Computed values

With PBEsol, we obtain for tetragonal Ge₂ZrTiO₆ (P4mm, No. 99) a CBM effective mass of 0.44 m_e.
With MACE-MPA-0 (machine-learned potential), we obtain for rhombohedral YScAl₂O₆ (R3, No. 146) a volume per atom of 11 Å³/atom.
With Stillinger-Weber (force field), we obtain for trigonal CdZn₅S₃Te₃ (P3m1, No. 156) a stiffness matrix element C44 of 25.51 GPa, a Poisson's ratio νH in the Hill approximation of 0.338, a longitudinal sound speed in the polycrystalline material of 5.055 km/s, a shear sound speed (polycrystalline) of 2.500 km/s and a θD^el of 286.7 K.
With PBE, we obtain for rutile VO₂ (P4₂/mnm, No. 136) ((001) biaxial strain, ε = +1.2%) an electronic DOS in a window of about ±0.2 eV centered on the Fermi energy of 0.527 states/eV per atom, an electron spin polarization in an energy window around EF of 94.63 %, a largest single-site spin moment (m_max) of 0.840 μB, a strain energy per atom of 3.494 meV per atom and an average in-plane stress (tensile positive) of 4.664 GPa.
With PBEsol, we obtain for θ-TaN (at a pressure of 6 GPa) a volume per atom of 10 Å³/atom. When TaN (P-6m2) at ambient pressure is measured, the volume is 10.78 Å³/atom (diffraction).
With PET-MAD-S 1.6 (machine-learned potential), we obtain for monoclinic WTiSi₄ (C2/m, No. 12) a ΔHf of -0.3 eV atom⁻¹.
Calculations on trigonal Co₂Ni (P3̄m1, No. 164) with WC yield an electronic DOS in a window of about ±0.2 eV centered on the Fermi energy of 0.968 states/eV per atom, a mean Fermi velocity ⟨vF⟩ of 3.283 10⁵ m/s, an electron spin polarization in an energy window around EF of -67.02 % and a largest single-site spin moment (m_max) of 1.669 μB.
Calculations on tetragonal HfMo₂VO₈ (P4̄m2, No. 115) with LAK yield a calculated electronic band gap of 0.0 eV.